Simulation summary

Calculations on C₃Ge₂Si₅ (Imm2, #44) (+3% (001) biaxial strain) with PBE+D3(BJ) yield a density of states within about 0.2 eV of the Fermi energy of 0.093 states/eV per atom.
With LDA, we obtain for CHf₂N₂Nb (Imm2, #44) a density of states within about 0.2 eV of the Fermi energy of 0.320 states/eV per atom.
With PBEsol, we obtain for Al₇Ge₂Si₇ (P3m1, #156) (at the lattice parameters of Sn₇Ge₂Si₇) a density of states within about 0.4 eV of the Fermi energy of 0.508 states/eV per atom.
Calculations on BrF3 (Cmc21) (+2% uniaxial strain along [001]) with r2SCAN+D3(BJ) yield a volumetric mass density of 3.766 g/cm^3 and a maximum first-shell bond length around bromine of 1.804 angstrom.
With PBEsol, we obtain for LaNiGa₂ intermetallic (Cmmm, #65) (under an applied pressure of 12 GPa) a density of states within about 0.2 eV of the Fermi energy of 0.691 states/eV per atom.
With PBE, we obtain for barium calcium titanium oxide (BaCaTi₂O₆) (Amm2, #38) (+2% (001) biaxial strain) a frequency of the lowest Γ-point optical mode (negative values denote imaginary frequencies) of -144.2 cm-1, a mean clamped-ion dielectric constant of 5.700 and a n_∞ (orientational average) of 2.388.
With PBE, we obtain for Hf₃N₈Si₃ (R3, #146) a calculated band gap of 2.9 eV.
With LDA, we obtain for AsCaO₆V (Cm, #8) (-1% (001) biaxial strain) a calculated band gap of 2.1 eV.
When unstrained AlCu (C2/m) is measured, the volume is 14.03 Å³/atom (diffraction). With r2SCAN, we obtain for η2-AlCu (+4.5% axial strain in the [001] direction) a volume of 14 Å^3/atom.
Calculations on calcium manganese sulfide (CaMnS₂) (R3m, #160) with PBEsol (remark: not the ground state) yield a volume of 25 Å^3/atom.
With r2SCAN, we obtain for C₃N₃Ru₂Ta₄ (P6̄2m, #189) (at the lattice parameters of Ta₄Nb₂C₃N₃) (remark: doubtful) a density of states within about 0.4 eV of the Fermi energy of 0.553 states/eV per atom.
Calculations on titanium vanadium oxide (TiVO₄) (P4̄2₁m, #113) (+1% axial strain in the [110] direction) with PBEsol yield a density of states within about 0.4 eV of the Fermi energy of 0.391 states/eV per atom, a spin polarization near the Fermi level of 80.63 %, a largest atomic spin magnetic moment of 0.765 Bohr magnetons, an energy difference ΔE with respect to the unstrained lattice of 1.212 meV per atom and a uniaxial stress (tension positive) of 3.668 GPa.
With CHGNet 0.3.0 (machine-learned potential), we obtain for Sc3AlN4 (Cmmm) (+2% uniaxial strain along [001], other dimensions held) (remark: without LO-TO splitting) a highest optical phonon frequency at Γ of 638 cm-1.
With PBE+D3(BJ), we obtain for a two-dimensional structure of boron phosphide (BP) (remark: without LO-TO splitting) a highest optical phonon frequency at Γ of 966 cm-1.
Calculations on osbornite (titanium mononitride) with revPBE yield a density of states within about 0.2 eV of the Fermi energy of 0.408 states/eV per atom and a Fermi-surface average of v_F of 7.226 10⁵ m/s.
Calculations on indium(III) arsenate (InAsO₄) (Cmmm, #65) with PBE yield a volume of 12 Å^3/atom.